First-principles data

DFT-HSE06 gives a (100) slab of Ir-Pd-Zn-Sn compound IrPdZnSn [I$\bar{4}$m2] (slab thickness = 12.4 Å) a density of electronic states g(E) within roughly 0.2 eV on either side of the Fermi level of 0.289 states/eV per atom.

DFT-HSE06 predicts that a slab cut parallel to the (10$\bar{1}$0) plane of Sr-Cu-Al compound Sr$_2$Cu$_3$Al$_6$ (thickness t ≈ 13 Å (ordered-cell indices), Au substitution at the outermost Cu sites) has a density of electronic states g(E) within roughly 0.2 eV on either side of the Fermi level of 0.304 states/eV per atom.

DFT-r2SCAN predicts that a (001) slab of Mg-Ga-Al compound Mg$_2$Ga$_2$Al$_3$ [C2/m] (slab thickness = 13.3 Å) has a density of electronic states g(E) within roughly 0.2 eV on either side of the Fermi level of 0.450 states/eV per atom.

DFT-HSE06 gives a slab cut parallel to the (001) plane of Ni-Al compound Ni$_2$Al$_5$ (roughly 10 Å in thickness, outermost Al sites occupied by Ga) a density of electronic states g(E) within roughly 0.2 eV on either side of the Fermi level of 0.305 states/eV per atom.

rev-vdW-DF2 predicts that an ultrathin sheet of CdI2-type hafnium(IV) telluride (3 ML) has a density of electronic states g(E) within roughly 0.2 eV on either side of the Fermi level of 0.269 states/eV per atom.

DFT-r2SCAN predicts that the (100) surface of LaRuGe [P4/nmm] (4.3 Å film) has a density of electronic states g(E) within roughly 0.2 eV on either side of the Fermi level of 0.970 states/eV per atom.

DFT (LDA) predicts that the barium ytterbium nickel oxide BaYb$_2$NiO$_5$ [Immm] has a density of electronic states g(E) within roughly 0.2 eV on either side of the Fermi level of 2.210 states/eV per atom, a spin polarization P close to the Fermi level of -85.92 % and a largest on-site spin moment of 0.832 μB.

DFT-PBEsol gives Fe2CoNi4 [I4/mmm] a density of electronic states g(E) within roughly 0.2 eV on either side of the Fermi level of 1.301 states/eV per atom, a spin polarization P close to the Fermi level of -54.49 %, a polycrystalline shear modulus in the Voigt-Reuss-Hill approximation of 96.25 GPa, an E$_{Hill}$ of 250.2 GPa, an elastic stiffness coefficient c$_{11}$ of 369.2 GPa and an elastic stiffness coefficient c$_{12}$ of 76.25 GPa.

DFT-PBEsol predicts that a slab cut parallel to the (100) plane of Ca-Pt-Ga compound CaPt$_2$Ga$_2$ (~8 Å thick, indexed on the ordered crystal's axes) has a density of electronic states g(E) within roughly 0.2 eV on either side of the Fermi level of 0.443 states/eV per atom.

DFT-r2SCAN gives a (100) slab of Pt-Ni-Ga compound PtNiGa [C2/m] (slab thickness = 12.0 Å) a density of electronic states g(E) within roughly 0.2 eV on either side of the Fermi level of 0.616 states/eV per atom.

WC predicts that the (101) surface of Ga8Sn [I4/mmm] (8.0 Å film) (remark: doubtful) has a density of electronic states g(E) within roughly 0.2 eV on either side of the Fermi level of 0.440 states/eV per atom.

vdW-DF-cx gives Hg2CuTi-type Mn$_2$CoGe a density of electronic states g(E) within roughly 0.2 eV on either side of the Fermi level of 0.832 states/eV per atom, an average Fermi velocity of 1.260 10⁵ m/s, a spin polarization P close to the Fermi level of 96.11 % and a largest on-site spin moment of 2.525 μB.

DFT-PBEsol gives a slab cut parallel to the (10$\bar{1}$0) plane of Sc-Au-Sn compound ScAuSn (thickness t ≈ 8 Å (ordered-cell indices), Pd substitution at the outermost Au sites) a density of electronic states g(E) within roughly 0.2 eV on either side of the Fermi level of 0.698 states/eV per atom.

Experimentally, PrAlGe (I41md) has an ordered moment of 2.29 μB (for Pr, at 1.6 K, by neutron diffraction, on a powder). DFT-r2SCAN predicts that the praseodymium aluminum germanide PrAlGe [I4$_1$md] has a density of electronic states g(E) within roughly 0.2 eV on either side of the Fermi level of 1.032 states/eV per atom, a spin polarization P close to the Fermi level of 73.38 % and a largest on-site spin moment of 2.018 μB.

DFT-r2SCAN predicts that the Ta-Rh-Al compound TaRhAl$_2$ [P4/mmm] has a density of electronic states g(E) within roughly 0.2 eV on either side of the Fermi level of 0.294 states/eV per atom.

rMS-RPBEl predicts that the Cu-Al compound Cu$_7$Al$_3$ [C2/m] has a density of electronic states g(E) within roughly 0.2 eV on either side of the Fermi level of 0.261 states/eV per atom.

DFT-HSE06 gives a (110) slab of Y-Sc-Ag-Cu compound YScAgCu [P4mm] (slab thickness = 7.2 Å) a density of electronic states g(E) within roughly 0.2 eV on either side of the Fermi level of 0.648 states/eV per atom.

r2SCAN+SOC gives a (010) slab of Ta-Pd compound TaPd$_2$ [Immm] (slab thickness = 7.7 Å) a density of electronic states g(E) within roughly 0.2 eV on either side of the Fermi level of 0.747 states/eV per atom.

BEEF-vdW gives the La-Pt-Ga-Al compound LaPtGa$_2$Al [Imm2] a density of electronic states g(E) within roughly 0.2 eV on either side of the Fermi level of 0.484 states/eV per atom.

HISS predicts that a (110) slab of Pt-In compound PtIn$_5$ [I4/mcm] (slab thickness = 10.5 Å) has a density of electronic states g(E) within roughly 0.2 eV on either side of the Fermi level of 0.366 states/eV per atom.

MS-B86bl predicts that the (110) surface of CaLa2Ni4Ga2 [C2/m] (7.6 Å film) has a density of electronic states g(E) within roughly 0.2 eV on either side of the Fermi level of 0.615 states/eV per atom.

DFT (LDA) predicts that a sheet of Hf4ZrSe8Te2 [Cm] (1 layer) has a density of electronic states g(E) within roughly 0.2 eV on either side of the Fermi level of 0.158 states/eV per atom.

SOGGA predicts that a (10$\bar{1}$1) slab of V-Cr-Mn compound V$_4$Cr$_2$Mn$_3$ [P$\bar{3}$m1] (slab thickness = 12.6 Å) has a density of electronic states g(E) within roughly 0.2 eV on either side of the Fermi level of 0.867 states/eV per atom.

DFT-PBEsol predicts that the (11-20) surface of CoAu3Al6 [P3m1] (6.3 Å film) (remark: doubtful) has a density of electronic states g(E) within roughly 0.2 eV on either side of the Fermi level of 0.464 states/eV per atom.